TiRh2In (space group Fm-3m) by PBEsol+D3(BJ)-ATM → volume 14.9 Å³/atom
O6PbPtW (space group P312, No. 149) by r2SCAN meta-GGA → volume 14.2 Å³/atom
C3Mo3Ti2W (space group P3m1, No. 156) by PET-OMAD-S (machine-learned potential) → volume 12.3 Å³/atom
AlGaIn2PSb3 (space group Pm, No. 6) by MACE-MPA-0 (machine-learned potential) → volume 30.6 Å³/atom
HfMn3Ti2V6 (space group Immm, No. 71), -3.6% biaxial strain in the (001) plane by r2SCAN meta-GGA → volume 13.0 Å³/atom
GaInSc4 (space group Amm2, No. 38) by DFT (PBEsol) → volume 21.1 Å³/atom
Co2Ga2Ge (space group P-3m1, No. 164) by r2SCAN meta-GGA → volume 13.3 Å³/atom
Se2V3 (space group I4/mmm, No. 139) by DFT-LDA → volume 15.6 Å³/atom
AgPt (space group Fddd, No. 70) by HSE06 hybrid DFT → volume 16.2 Å³/atom
AlAs2Ga5Sb4 (space group P3m1, No. 156) by r2SCAN meta-GGA → volume 27.3 Å³/atom
C6Si3TaZr2 (space group P3m1, No. 156) by MS2 → volume 12.9 Å³/atom
AlGaO8V2 (space group Cm, No. 8) by r2SCAN+rVV10 → volume 10.9 Å³/atom
Ag2Rh5 (space group I4/mmm), +1% uniaxial strain along [001] by PET-OMat-S (machine-learned potential) → volume 15.1 Å³/atom
EuMn2Bi2 (space group P-3m1) by r2SCAN meta-GGA (remark: not the ground state) → volume 29.9 Å³/atom
Al2Au3Zn (space group P4/mmm, No. 123) by MACE-MPA-0 (machine-learned potential) → volume 16.4 Å³/atom
Sc2PBi (space group P63/mmc), at 1.5 GPa by TM → volume 21.6 Å³/atom
MgV2O6 (magnesium metavanadate) (space group C2/m, No. 12), -0.8% biaxial strain in the (010) plane by DFT (PBEsol) → volume 13.0 Å³/atom [experimental value: unstrained MgV2O6 (C2/m): volume = 11.28 Å³/atom (diffraction)]
KPS2 (space group P-3m1) by HSE06 hybrid DFT → volume 21.1 Å³/atom
PbTe (lead telluride) (space group P63/mmc, No. 194) by rev-vdW-DF2 → volume 36.6 Å³/atom [experimental value: PbTe (Fm-3m): volume = 29.18 Å³/atom (diffraction)]
BiSbSc2Se2 (space group P4mm, No. 99) by PET-OMat-S (machine-learned potential) → volume 25.1 Å³/atom
GaAlBP3 (space group P3m1), +0.75% biaxial strain in the (0001) plane by MACE-MPA-0 (machine-learned potential) → volume 18.0 Å³/atom
PbGeTeO6 (space group P312) by DFT (PBEsol) → volume 13.7 Å³/atom
MgLa2GeO6 (space group R-3) by PET-OMAD-S (machine-learned potential) → volume 11.9 Å³/atom
Ru (ruthenium), -2% uniaxial strain along [1-100] by EAM (force field) → volume 13.5 Å³/atom [experimental value: unstrained Ru (P63/mmc): volume = 13.55 Å³/atom (diffraction)]
Pd2Pt (space group P-3m1, No. 164) by OFR2 → volume 14.8 Å³/atom
AlAsHNa (space group P63mc, No. 186), at 12 GPa by PBE0 → volume 15.0 Å³/atom
Au2CdSe2SiTe2 (space group Fmm2, No. 42) by HSE06 hybrid DFT → volume 28.0 Å³/atom
Ag2BaBr8 (space group I422, No. 97) by r2SCAN meta-GGA (remark: doubtful: it relaxed to a cell whose proportions differ from the given one's by over 8%) → volume 33.8 Å³/atom
Cl6InLi2Na (space group R3, No. 146), -2.4% biaxial strain in the (10-10) plane by CAM-B3LYP → volume 21.8 Å³/atom
NiSi2 (space group Fm-3m) by revTPSS → volume 12.9 Å³/atom [experimental value: volume = 13.17 Å³/atom (diffraction)]
CdMg3STe3 (space group R3m, No. 160) by DFT (PBEsol) → volume 30.6 Å³/atom
At4Ca4Cl3F (space group I-42m, No. 121) by SCAN+rVV10 → volume 29.8 Å³/atom